Within DFT-PBEsol, CdZn$_5$ (space group P$\bar{6}$m2) is found to have a volume of 15.4 Å³ per atom.

Within DFT (r2SCAN), InSnSeCl (space group Cmcm) is found to have a hole mass in the heaviest direction of 0.70 mₑ, a holes' distance to the next band at their edge of 0.64 eV, an electrons' least distance to the next band, among the states near their edge of 0.00 eV and a holes' least distance to the next band, among the states near their edge of 0.27 eV.

Within DFT (r2SCAN), Cd$_2$SiO$_4$ (space group Fddd) (temperature: 300, carriers: electrons, doping: 19) is found to have a polar phonon's effective energy of 47 meV and a longitudinal modulus, as AMSET was given it of 190 GPa.

Within hybrid DFT (HSE06), inverse spinel Mg$_2$SnO$_4$ (space group Imma) is found to have a calculated band gap of 4.53 eV.

KAuF$_2$ (space group R$\bar{3}$m) was studied in hybrid DFT (HSE06), where its calculated least direct gap equals 5.25 eV.

Within r2SCAN+rVV10, Ba$_2$OBr$_2$ (space group Ibam) is found to have a magnetic moment of 0.00 μB per atom.

Within DFT (r2SCAN), La$_2$SnPo (space group R$\bar{3}$m) (non-spin-polarized) is found to have a density of 6.82 g/cm³, a cohesive energy of 4.61 eV/atom and a states at Fermi level of 0.107 per eV per atom.

Within hybrid DFT (HSE06), Zn$_4$BAsO$_4$ (space group I$\bar{4}$) is found to have a calculated band gap of 1.84 eV.

RbSbF$_6$ (space group R$\bar{3}$) was studied in DD-r2SCANH with spin-orbit coupling, where its calculated band gap equals 12.05 eV.

Within DFT (LDA), NaVO$_3$ (space group R3c) is found to have a volume of 10.1 Å³ per atom. Experimentally, NaVO3 (Cc) has a volume of 13.74 Å³/atom (diffraction).

Within hybrid DFT (HSE06), defect chalcopyrite CdGa$_2$Te$_4$ (space group I$\bar{4}$) is found to have a calculated band gap of 1.95 eV.

CsBi$_2$F$_7$ (space group R$\bar{3}$m) was studied in DFT (r2SCAN), where its volume equals 18.5 Å³ per atom.

Within DFT (r2SCAN), Ta2WH3 (space group Cccm) is found to have a volume of 9.9 Å³ per atom.

Within r2SCAN+rVV10 with independent particles and HSE06's gap, at long wavelengths, LiSrSb (space group Pnma) (gap: HSE06, wavelength: 589, thickness: 500) is found to have a long-wave refractive index by independent particles of 2.94 and a long-wave birefringence by independent particles of 0.040.

PrAcO$_2$Te (space group P4/nmm) was studied in DFT (r2SCAN) (remark: 4f moments left out), where its magnetic moment equals 0.00 μB per atom.

Within DFT (r2SCAN), AlB2-type WB$_2$ (space group P6/mmm) is found to have a density of 13.00 g/cm³, an energy above competing phases of 319 meV/atom, a cohesive energy of 6.83 eV/atom and a states at Fermi level of 0.43 per eV per atom. Experiment gives WB2 (hexagonal) a density of 12.75 g/cm³.